Computed values

| Compound | Symmetry | System | Theory | Remark | top zone-centre optical mode [cm^-1] | measured |
|---|---|---|---|---|---|---|
| Ti2Pt3 | C2/m | - | DFT-PBEsol | without LO-TO splitting | 285 | - |
| Mg<sub>4</sub>SnS<sub>4</sub>Te | R3m | - | DFT-PBEsol | without LO-TO splitting | 347 | - |
| SiAsS | P-1 | uniaxially strained by -1.2% along [100] | rev-vdW-DF2 | without LO-TO splitting | 520 | - |
| HfWSi2C4 | P3m1 | - | hybrid DFT (HSE06) | without LO-TO splitting | 779 | - |
| MgCu<sub>4</sub>Zn | F-43m | - | DFT-PBEsol | without LO-TO splitting | 349 | - |
| SnGe5Si2 | Cmm2 | +3% biaxial strain in the (001) plane | DFT-PBEsol | without LO-TO splitting | 358 | - |
| Ca<sub>2</sub>Rh<sub>3</sub>Al | R-3m | - | DFT-PBEsol | without LO-TO splitting | 350 | - |
| Nb<sub>6</sub>MoW<sub>3</sub> | Amm2 | - | hybrid DFT (HSE06) | without LO-TO splitting | 252 | - |
| Zn<sub>2</sub>GaAl<sub>2</sub> | P2/m | - | DFT-PBEsol | doubtful: it relaxed to a cell whose proportions differ from the given one's by over 8%; without LO-TO splitting | 243 | - |
| Mg<sub>5</sub>ZnO<sub>6</sub> | P-3m1 | - | DFT-PBEsol | without LO-TO splitting | 676 | - |
| niobium gallium carbide MAX phase | P6<sub>3</sub>/mmc | - | PET-MAD-S 1.6 (machine-learned potential) | without LO-TO splitting | 602 | - |
| Na<sub>2</sub>ZnSiS<sub>2</sub>Se<sub>2</sub> | Fmm2 | (010) in-plane biaxial strain of +2.4%, no out-of-plane cell relaxation | DFT (r2SCAN) | without LO-TO splitting | 470 | - |
| Sr<sub>2</sub>CdBi<sub>2</sub> | Cmc2<sub>1</sub> | - | PET-OMat-S (machine-learned potential) | without LO-TO splitting | 135 | - |
| Ta2W2Mo | C2/m | - | EAM (force field) | without LO-TO splitting | 215 | - |
| Ni4PtAl5 | P4/mmm | - | hybrid DFT (HSE06) | without LO-TO splitting | 368 | - |
| Sr2CdAsSb | Cmc21 | - | PET-OMat-S (machine-learned potential) | without LO-TO splitting | 158 | - |
| LaTiN2 | R-3m | - | DFT-PBEsol | without LO-TO splitting | 584 | - |
| IrCu2Zn | I4/mmm | - | DFT-PBEsol | without LO-TO splitting | 234 | - |
| Pb<sub>2</sub>Zn<sub>2</sub>BiSbF<sub>2</sub> | P4mm | - | DFT-PBEsol | without LO-TO splitting | 206 | - |
| SnGe<sub>3</sub>C<sub>8</sub> | P3m1 | - | DFT (r2SCAN) | without LO-TO splitting | 1187 | - |
| ScBiS<sub>3</sub> | R3c | - | DFT-PBEsol | without LO-TO splitting | 336 | - |
| V<sub>3</sub>N | P6<sub>3</sub>22 | - | MACE-MPA-0 (machine-learned potential) | without LO-TO splitting | 575 | - |
| Al<sub>4</sub>Se<sub>3</sub>S<sub>3</sub> | Cm | +1% strain along the [001] axis, no transverse cell relaxation | HSE06+D3(BJ) | without LO-TO splitting | 524 | - |
| nickel germanide (NiGe) | P2<sub>1</sub>3 | fixed NiSi cell | HSE12s | without LO-TO splitting | 322 | - |
| hexagonal Ga2S3 | P61 | - | DFT-PBEsol | without LO-TO splitting | 394 | Ga2S3 (Cc): highest zone-centre phonon 407 cm⁻¹ (powder, Raman scattering) |
| CuGa<sub>7</sub> | Fm-3m | - | HSE12 | without LO-TO splitting | 181 | - |
| InRhPdZn | F-43m | fixed CdRhPdZn cell | hybrid DFT (HSE06) | without LO-TO splitting | 190 | - |
| L21 Co<sub>2</sub>FeAl | - | -3.6% strain along the [001] axis, no transverse cell relaxation | DFT (r2SCAN) | without LO-TO splitting | 390 | - |
| L12 TaRh3 | Pm-3m | - | PET-OMAD-S (machine-learned potential) | without LO-TO splitting | 224 | - |
| K<sub>5</sub>H<sub>4</sub>F | R-3m | - | SevenNet-0 (machine-learned potential) | without LO-TO splitting | 683 | - |
| dehydroxylated pyrophyllite (Al<sub>2</sub>Si<sub>4</sub>O<sub>11</sub>) | - | - | HSE06+D3(BJ) | without LO-TO splitting | 1152 | - |
| Pb4SnTe5 | R-3m | -1% biaxial strain in the (0001) plane | DFT-PBEsol | without LO-TO splitting | 130 | - |